| Crystal | Symmetry | System | Theory | Remark | Result | expt. |
|---|---|---|---|---|---|---|
| AgIn5S4Se4 | P-42m, tetragonal | - | BLYP | - | ΔHf -0.58 eV per atom | - |
| AlRu2Si2 | P-3m1, trigonal | at the lattice parameters of Co2AlSi2 | DFT (PBEsol) | - | mean density of states in a window of roughly ±0.2 eV centred on EF 0.465 states/eV per atom | - |
| AlAs4Ga5P2 | R3, rhombohedral | - | GFN1-xTB (tight binding) | - | elastic constant C44 23.86 GPa; VRH Poisson's ratio 0.265; empirically estimated Vickers hardness 4.730 GPa; polycrystalline longitudinal sound velocity 4.705 km/s; aggregate shear-wave velocity VS 2.662 km/s; θD from the mean sound velocity 309.6 K | - |
| Pb4S3Se | P4/mmm, tetragonal | at the lattice parameters of Ca4S3Se | SCAN+rVV10 | - | calculated band gap 0.00 eV | - |
| Ru5Ta | P-62m, hexagonal | - | PET-OMAD-S (machine-learned potential) | - | ΔHf -0.09 eV per atom | - |
| Cd3HgSTe3 | R3m, rhombohedral | - | DFT-LDA | - | ΔHf -0.35 eV per atom | - |
| AlZr2 | I4/mcm, tetragonal | - | r2SCAN meta-GGA | - | V/N 21.0 A^3/atom | - |
| CdIn2SnO6 | R3 | +3% uniaxial strain along [1-100] | r2SCAN+D3(BJ) | - | energy relative to the unstrained structure 6.259 meV/atom; uniaxial stress (tension positive) 5.247 GPa | - |
| OTa6 | C2/m, monoclinic | at 10 gigapascals | MACE-MPA-0 (machine-learned potential) | without LO-TO splitting | highest-frequency Γ mode without LO–TO splitting 565 cm⁻¹ | - |
| As2BiIn4N | P3m1, trigonal | - | DFT (PBEsol) | without LO-TO splitting | highest-frequency Γ mode without LO–TO splitting 480 cm⁻¹ | - |
| K2PtF6 (potassium hexafluoroplatinate) | Fm-3m, cubic | - | DFT (PBEsol) | - | static dielectric constant 6.9 | - |
| S6TiVZr | P3m1, trigonal | - | r2SCAN+D3(BJ) | - | V/N 19.7 A^3/atom | - |
| GaPO4 | C2221 | - | HSE06 hybrid DFT | - | calculated band gap 6.64 eV | GaPO4 (P3121): band gap = 7.1 eV |
| Cd2Si2AsP3 | C2 | - | r2SCAN meta-GGA | - | hole effective mass mh* harmonically averaged over directions 0.259 m_0 | - |
| C4HfSn2Ti | P3m1, trigonal | (11-20) biaxial strain, ε∥ = -3%, ε⊥ = 0 | r2SCAN meta-GGA | - | calculated band gap 1.35 eV | - |
| Be2PN3 | Cmc21 | - | r2SCAN+D3(BJ)-ATM | - | frequency of the lowest Γ-point optical mode (negative values denote imaginary frequencies) 332.4 cm⁻¹; relative permittivity εr (electronic contribution, averaged over directions) 4.342; long-wavelength refractive index n∞ averaged over polarisation directions 2.084 | - |
| Rh9Ta2Zr | P-3m1, trigonal | - | HSE06 hybrid DFT | - | ΔHf -0.84 eV per atom | - |
| Al2AsB2P3 | Pm, monoclinic | - | SevenNet-l3i5 (machine-learned potential) | - | frequency of the lowest Γ-point optical mode (negative values denote imaginary frequencies) 116.1 cm⁻¹ | - |
| MgHgZn2S4 | R3m | - | TASK | - | hole effective mass mh* harmonically averaged over directions 0.581 m_0 | - |
| AlAu4Sc | F-43m, cubic | - | DFT (PBEsol) | - | frequency of the lowest Γ-point optical mode (negative values denote imaginary frequencies) -66.48 cm⁻¹ | - |
| Bi2Ge3S6 | R3m, rhombohedral | - | HSE06 hybrid DFT | - | calculated band gap 0.00 eV | - |
| tetragonal double perovskite Sr2CdWO6 | I4/m | at 6 GPa | HSE06 hybrid DFT | - | calculated lowest direct band-gap energy E_dir 4.627 eV | - |
| CaO4Y2 | Cmcm, orthorhombic | - | DFT (PBEsol) | - | frequency of the lowest Γ-point optical mode (negative values denote imaginary frequencies) 31.28 cm⁻¹; direction-averaged lattice contribution to the thermal conductivity at room temperature 4.735 W/(m·K); direction-averaged lattice contribution to the thermal conductivity at room temperature with every element isotopically pure 4.743 W/(m·K) | - |
| AsK4Na2P | P-6m2, hexagonal | - | DFT (PBEsol) | - | bulk modulus K 18 GPa | - |